Simulation summary

Crystal, Symmetry, System, measured, Theory, Calculated lowest direct band-gap energy E_dir [eV]
Cd₂SSe, No. 156, under uniaxial strain of +1.5% in the [0001] direction, -, HSE06 hybrid DFT, 1.737
Zn₂HfSnO₆, No. 146, at a pressure of 16 GPa, -, HSE06@PBE, 5.076
Ge₃Si, No. 186, -, -, DFT (PBEsol), 0.192
pyrite-type SiO₂, -, -, "SiO2 (P42/mnm): optical gap 8.75 eV (single crystal, 290 K, optical absorption threshold)", HSEsol, 6.335
Al₂Se₃, No. 146, -, "Al2Se3 (defect wurtzite, P63mc): band gap 3.1 eV (300 K)", DFT (PBEsol), 1.137
GeSi2N4, R3m, +1.2% biaxial strain in the (11-20) plane, -, HSE06@PBE, 3.898
Ag2HgSiO4, Pc, -, -, HSE06 hybrid DFT, 1.075
Ba2CaMoO6, I4/m, -, -, DFT-LDA, 2.298
MgZnTe₂, No. 156, -, -, rSCAN, 1.843
MgZn₃O₄, No. 8, -, "MgZn3O4 (alloy, P63mc): band gap 3.83 eV (film, optical absorption)", HSE06@PBE, 3.124
NaAu₃S₂, No. 12, -, -, PW91, 1.217
tetragonal NaNbO₃, No. 127, -1% biaxial strain parallel to (110), "unstrained NaNbO3 (Pbcm): smallest direct gap 4.45 eV (295 K, spectroscopic ellipsometry)", DFT (PBEsol), 1.825
MoSi2-type OsAl₂, -, +0.8% biaxial strain parallel to (001), -, GW (G0W0@PBE), 1.694
Si₃Ge₂Sn, No. 156, +0.5% biaxial strain parallel to (0001), -, B3LYP, 1.377
wurtzite GaN, P63mc, at 8 GPa, "GaN (P63mc) at ambient pressure: band gap 3.45 eV (298 K, direct)", DFT-LDA, 2.227
4H-SiC, No. 186, +1.5% biaxial (0001) strain at constant perpendicular cell length, "unstrained SiC (3C, F-43m): smallest direct gap 6.0 eV (298 K)", DFT (PBE), 3.351
Al₂InN₃, No. 36, -1.5% biaxial strain parallel to (001), -, DFT (PBE), 2.268
SnSi2O6, C222, "+2.4% uniaxial strain along [010], other dimensions held", -, HSE06@PBE, 5.040
Be₄I₅Br₃, No. 1, at a pressure of 1.5 GPa, -, HSE06@PBE, 4.901
Pb2ZrGeO6, Amm2, -2.4% biaxial strain in the (100) plane, -, HSE06 hybrid DFT, 3.419
LuBaPI2, P-6m2, at 6 GPa, -, r2SCAN meta-GGA, 0.877
ZnSn₂GeO₄, No. 8, at a pressure of 4 GPa, -, HSEsol, 1.869
MoSeTe, No. 187, +2.25% biaxial strain parallel to (0001), -, DFT-LDA, 0.867
ScAlO₃, No. 140, -, -, r2SCAN meta-GGA, 3.193